First-principles data

Crystal & Symmetry & Case & Theory & Remark & Formation energy [eV/atom] & measured \\
\hline
SnSi2 & P3m1 & - & DFT (LDA) & doubtful: it includes the strain energy of another functional's geometry & 0.14 & - \\
Pt2S2SeTe & P1 & P1 order with 58% unlike pairs & r2SCAN+rVV10 & doubtful: it includes the strain energy of another functional's geometry & -0.44 & - \\
TaCo4Si5 & P4/mmm & - & DFT-r2SCAN & - & -0.25 & - \\
FePdNi & Ama2 & - & DFT-PBEsol & - & -0.02 & - \\
TaRhAl5 & P4/mmm & - & DFT-PBEsol & - & -0.42 & - \\
Fe7Co2Al3 & Immm & ordered Immm structure with 67% unlike-atom pairs & DFT-HSE06 & doubtful: it includes the strain energy of another functional's geometry & -0.11 & - \\
Mo4IrCoSi2 & P-4m2 & - & DFT-PBEsol & - & -0.11 & - \\
SmMn2Sn2 & I4/mmm & - & SevenNet-0 (machine-learned potential) & not the ground state & -0.18 & - \\
Lu2HfN2S2 & I4/mmm & - & DFT-r2SCAN & doubtful: it includes the strain energy of another functional's geometry & -1.93 & - \\
Ag7Cu & C2/m & - & r2SCAN+rVV10 & - & 0.04 & - \\
C16H4F6As2S2 & P-1 & - & DFT (LDA) & doubtful: it includes the strain energy of another functional's geometry & -0.26 & - \\
TiCo2Ge & Pm-3m & - & SOGGA & doubtful: it includes the strain energy of another functional's geometry & -0.42 & TiCo2Ge (Fm-3m): formation enthalpy -237.2 kJ/mol (powder, 298 K, high-temperature direct synthesis calorimetry) \\
C6H6GaIO2 & P-1 & - & DFT (LDA) & doubtful: it includes the strain energy of another functional's geometry & -0.36 & - \\
ordered Hf3Co2Si1.5Ge1.5 & Amm2 & - & DFT-PBEsol & - & -0.81 & - \\
SnS & Imm2 & - & r2SCAN+rVV10 & - & -0.49 & SnS (Pnma): formation enthalpy -100 kJ/mol (298 K) \\
Ta3Ni4 & I4/mmm & - & TM & doubtful: it includes the strain energy of another functional's geometry & -0.26 & - \\
TiSiO4 & I-4m2 & - & DFT (LDA) & doubtful: it includes the strain energy of another functional's geometry & -3.23 & - \\
SbSe2 & P63/mmc & - & HSE06+D3(BJ) & doubtful: it includes the strain energy of another functional's geometry & 0.07 & - \\
WAlO4 & Imm2 & - & DFT-PBEsol & - & -2.44 & - \\
Rh3Au5 & I-4m2 & - & DFT-PBEsol & - & 0.17 & - \\
Ba2SnBi2 & Cmc21 & - & DFT-r2SCAN & - & -0.87 & - \\
Pb4GeS2Se3 & R3m & - & DFT-r2SCAN & - & -0.55 & - \\
Pb2HgSe3 & Immm & - & DFT-PBEsol & - & -0.37 & - \\
MgZr3Ir2NiGa2 & Amm2 & - & AM05 & doubtful: it includes the strain energy of another functional's geometry & -0.69 & - \\
Sr2In2Se5 & Ima2 & - & mBEEF & doubtful: it includes the strain energy of another functional's geometry & -1.27 & - \\
MnTiVTe4 & Cm & - & DFT (LDA) & not the ground state; doubtful: it includes the strain energy of another functional's geometry & -0.31 & - \\
Ta3VC2P2 & P-3m1 & - & PET-MAD-S 1.6 (machine-learned potential) & - & -0.85 & - \\
NaSnF2I & P21/m & - & DFT (LDA) & doubtful: it includes the strain energy of another functional's geometry & -2.18 & - \\
beta-krypton difluoride & - & - & HSE06+D3(BJ) & doubtful: it includes the strain energy of another functional's geometry & 0.02 & KrF2 (solid): formation enthalpy 15.5 kJ/mol (298 K) \\
LaZnPTe & R-3m & - & SCAN+rVV10 & doubtful: it includes the strain energy of another functional's geometry & -0.97 & - \\
ordered W0.5Mo0.5Ru & P4/mmm & - & RPA@r2SCAN & - & 0.09 & - \\
TlUF6 & R-3 & - & DFT-r2SCAN & - & -3.44 & - \\